Task: estimate the r2SCAN result for Cd2HgTe3 [P3m1].
Answer: ρ_calc 6.326 g/cm3, average nearest-neighbor distance 2.841 Å, a-axis lattice constant 4.645 Å, length of lattice vector c 11.36 Å and ⟨dNN⟩ (Te site, 4-fold coordination) 2.842 Å

Q: What does SevenNet-l3i5 (machine-learned potential) give for HfNiSi3 [P2/m] (+1.6% biaxial strain in the (100) plane, other dimensions held)?
A: The strain energy is 7.776 meV atom⁻¹ and the direction-averaged in-plane stress σip (positive for tension) is 5.082 GPa.

Q: What does r2SCAN+rVV10 give for CoI3 [C2/m] (-1.6% uniaxial strain along [010]) (remark: doubtful)?
A: The average electron effective mass is 1.27 mₑ.

Q: What does SevenNet-0 (machine-learned potential) give for PbGe11 [C222]?
A: The volume per atom is 25.6 Å3/atom.

Task: estimate the PBEsol+DMFT result for Ca2VO4 [I4/mmm].
Answer: highest long-lived on-site d-electron moment in the paramagnetic (PM) phase 0.637 μ_B, largest instantaneous d-shell magnetic moment 1.573 μ_B and quasiparticle mass enhancement 2.022

Task: estimate the r2SCAN+rVV10 result for C3H3IO2 [Cmce] (at 2 GPa).
Answer: volume per atom 11.6 Å3/atom
Experimentally, C3H3IO2 (Cmce) at ambient pressure has a volume of 13.97 Å³/atom (213 K, diffraction).

Q: What does MN15-L give for Li2Ta2SeS3 [P3m1]?
A: The hole effective mass (harmonic mean over directions) is 0.587 mₑ.

Task: estimate the PBEsol result for PbTiGeO5 [C2/c].
Answer: hole effective mass (harmonic mean over directions) 0.796 mₑ

Q: What does PBEsol give for TaNiSi2 [Cmcm] (remark: doubtful: it relaxed to a cell whose proportions differ from the given one's by over 8%)?
A: The volume per atom is 13.4 Å3/atom.

Task: estimate the MACE-MPA-0 (machine-learned potential) result for UIrSi [Pnma] ((001) in-plane biaxial strain of +0.5%).
Answer: volume per atom 18.0 Å3/atom

Task: estimate the PBE0-1/3 result for In2Al5As4P3 [R3m].
Answer: computed electronic band gap 2.62 eV

Q: What does r2SCAN give for Ga2B2N3Sb [P3m1]?
A: The near-Fermi-level density of states (DOS, window half-width ≈ 0.2 eV) is 0.165 states/eV per atom.

Task: estimate the LDA result for Ge2In2S5 [P-3m1].
Answer: hole effective mass (harmonic mean over directions) 0.783 mₑ

Task: estimate the HSE06 result for W3Se4 [P6_3/m].
Answer: volume per atom 20.1 Å3/atom

Q: What does LDA give for Ca4MgSe5 [R-3m] (remark: doubtful: it includes the strain energy of another functional's geometry)?
A: The formation enthalpy is -2.00 eV atom⁻¹.

Task: estimate the PBEsol result for Y4CNS2 [P2/m] ((001) in-plane biaxial strain of -0.8%).
Answer: volume per atom 17.5 Å3/atom